Compound	Symmetry	Functional	Result	experiment
Pt3Cu3Zn2	Pmmm	DFT (r2SCAN)	unscreened plasma energy of free electrons 6.12 eV; least unscreened plasma energy over polarisations 5.53 eV; plasmonic quality −ε1/ε2 at 633 nm 0.41; sunlight absorbed by an opaque piece 33 %; daylight through a 10 nm film 25 %; width of hyperbolic range 0.00 eV	-
ScPd8Te2	Immm	DFT (r2SCAN)	computed band gap 0.00 eV	-
MoPt12Al3	P4/mmm	DFT (r2SCAN)	log moment slope with log volume 1.55; hydrostatic bulk modulus 252 GPa	-
Ba3TiS5	I4/mcm	r2SCAN+rVV10	mean Bader basin volume (Ba) 26.3 Å³; mean Bader basin volume (Ti) 9.8 Å³; mean Bader basin volume (S) 31.4 Å³	-
V3Pd12Al	P4/mmm	DFT (r2SCAN)	nearest neighbours (V–Pd) 2.72 Å; nearest neighbours (Pd–Al) 2.74 Å	-
ZnInGa3	I4mm	DFT (r2SCAN)	interband ε2 (0.5 eV) 85; interband ε2 (0.75 eV) 61; interband ε2 (1 eV) 60; interband ε2 (1.25 eV) 59; interband ε2 (1.5 eV) 74; interband ε2 (2 eV) 37	-
Ti3V	Fm-3m	DFT (r2SCAN)	absorption of a small sphere in water (400 to 700 nm) 13 μm²/μm³; absorption of a small sphere in water (700 to 1350 nm) 6.0 μm²/μm³	-
BN	P63/mmc	r2SCAN+rVV10	gap slope with pressure -196 meV/GPa; computed gap slope with log volume 5.85 eV; computed least direct gap slope with log volume 4.51 eV; hydrostatic bulk modulus 29.9 GPa	pressure slope of the gap = -36 meV/GPa (for the indirect gap, from the optical absorption edge), bulk modulus = 27.4 GPa (hexagonal layered, AA' stacking, 300 K, high-pressure powder XRD in diamond anvil cell)
Mg3Mo2O8(OH)2	P21/c	hybrid DFT (HSE06)	computed least direct gap 5.65 eV; computed band gap with spin-orbit coupling 5.65 eV	-
YCoGe2	Cmcm	DFT (r2SCAN)	states at the Fermi level 0.43 per eV per atom	-
LaVOSe2	C2/m	DFT (r2SCAN)	log moment slope with log volume 0.31; hydrostatic bulk modulus 95.3 GPa	-
V4W5Mo	C2/m	DFT (r2SCAN)	absorption of a small sphere in water (400 to 700 nm) 11 μm²/μm³; absorption of a small sphere in water (700 to 1350 nm) 4.2 μm²/μm³	-
YRh3Ge2	P63/mmc	DFT (r2SCAN)	electrons per atom (filled shells, Y 4d) 2.0; band centre from the Fermi level (filled shells, Y 4d) -2.73 eV; electrons per atom (filled shells, Rh 4d) 8.4; band centre from the Fermi level (filled shells, Rh 4d) -2.68 eV; electrons per atom (filled shells, Ge 4s) 1.3; band centre from the Fermi level (filled shells, Ge 4s) -9.49 eV	-
BaAg2SiTeSe3	P1	r2SCAN+rVV10	distance to the next valence band 1.47 eV	-
Tl2CuAsO4	P21	DFT (r2SCAN)	mean Bader charge (Tl) 0.75 e; mean Bader charge (Cu) 0.63 e; mean Bader charge (As) 2.75 e; mean Bader charge (O) -1.22 e	-
YbBO3	R-3c	DFT (r2SCAN)	magnetisation 0.20 T	-
Ag4CuTe3Se8	C2/m	DFT (r2SCAN)	resistivity times mean free path along worst axis 33.2 ×10⁻¹⁶ Ω m²	-
Ag3PdBr7	Cm	hybrid DFT (HSE06)	computed band gap 0.82 eV	-
Sc3Co2In4	P-6	DFT (r2SCAN)	volume 19.1 Å³ per atom	-
Sn3Te2S	Immm	r2SCAN+rVV10	field gradient Vzz (Te) -4.19 ×10²¹ V/m²; field gradient's asymmetry (Te) 0.44; field gradient Vzz (S) 2.63 ×10²¹ V/m²; field gradient's asymmetry (S) 0.19; quadrupole coupling size (S) 4.41 MHz; highest NQR line (S) 2.22 MHz	-
C14H20N2O2S	P21	hybrid DFT (HSE06)	computed least direct gap 5.06 eV; computed band gap with spin-orbit coupling 5.02 eV	-
vacancy-ordered double perovskite K2PdCl6	Fm-3m	hybrid DFT (HSE06)	computed least direct gap 2.27 eV; computed band gap with spin-orbit coupling 2.23 eV	-
ScHfAu2Ga2	P-6m2	DFT (r2SCAN)	bulk modulus 126 GPa	-
CsCuMnSe2	Cmme	r2SCAN+rVV10	electron density of states mass 0.55 m_e; effective density of conduction states at 300 K 1e+19 per cm³; distance to the next conduction band of its spin 0.31 eV; hole mass 2.2 m_e; hole density of states mass 3.1 m_e; effective density of valence states at 300 K 1.4e+20 per cm³	-
TlGaUBr6	P-31c	r2SCAN+U	sizes of spin moments (with spin-orbit coupling, U) 1.86 μB; net spin moment (with spin-orbit coupling) 1.90 μB per formula unit	-
LaY2Au6	Immm	DFT (r2SCAN)	absorption of a small sphere in water (400 to 700 nm) 23 μm²/μm³; absorption of a small sphere in water (700 to 1350 nm) 6.8 μm²/μm³	-
SnSb2Te3	P-3m1	r2SCAN+rVV10	interband ε2 (3 eV) 19; interband ε2 (5 eV) 4.2	-
CuCm2O4	I4/mmm	r2SCAN+U	electrons per atom (filled shells, O 2p) 4.9; band centre from the Fermi level (filled shells, O 2p) -3.27 eV	-
Ni3InSnSe2	R-3m	DFT (r2SCAN)	elastic constant (C11) 121 GPa; elastic constant (C12) 55.1 GPa; elastic constant (C13) 57.7 GPa; elastic constant (C33) 161 GPa; elastic constant (C44) 45.2 GPa; elastic constant (C14) -12.7 GPa	-
C11H15N5OS2	P-1	r2SCAN+rVV10 shifted to the HSE06 gap	onset of direct absorption at 1 per μm 4.53 eV; computed onset above band gap 0.01 eV; onset of direct absorption at 10 per μm 4.53 eV; direct absorption at 589 nm 0.00 per μm; efficiency of an ideal solar cell 0.5 μm thick by direct absorption 0.0 %	-
La2PtCuSi4	Amm2	DFT (r2SCAN)	plasma frequency 3.37 eV; rms Fermi velocity 5.88 ×10⁵ m/s; resistivity times mean free path 27.1 ×10⁻¹⁶ Ω m²; lowest plasma frequency 3.12 eV; highest plasma frequency 3.54 eV; resistivity times mean free path along best axis 25.1 ×10⁻¹⁶ Ω m²	-
KSbS3	P21	r2SCAN+rVV10	distance to the next valence band 0.24 eV	-